DFT results

When KTlRuF6 [I-4m2] is calculated with r2SCAN, the largest local moment is 1.15 μB and the magnetic polarization J is 0.00 T.
We ran r2SCAN on NH4NiCl3 [I4/mcm, tetragonal] and found that its theoretical smallest valence-to-conduction band separation at the same k-point is 1.97 eV.
We ran HSE06 on RbKTe [P63/mmc, hexagonal] and found that its theoretical energy gap is 2.43 eV.
When AgBa2TeO6 [I4/m, tetragonal] is calculated with PBE, the theoretical energy gap is 0.00 eV.
When TlAgSe [Pnma, orthorhombic] is calculated with r2SCAN, the E_f is -0.31 eV atom⁻¹. As measured, it has a formation enthalpy of -74.3 kJ/mol (298 K, EMF).
When Rb3LaSb2 [Ibam, orthorhombic] is calculated with r2SCAN+rVV10, the theoretical energy gap is 1.31 eV.
When MnCr2Se3S [Cm, monoclinic] is calculated with r2SCAN, the E_f is -0.92 eV atom⁻¹.
When Hg2Be2V2F13 [P-1, triclinic] is calculated with r2SCAN+U, the E_f is -2.82 eV atom⁻¹.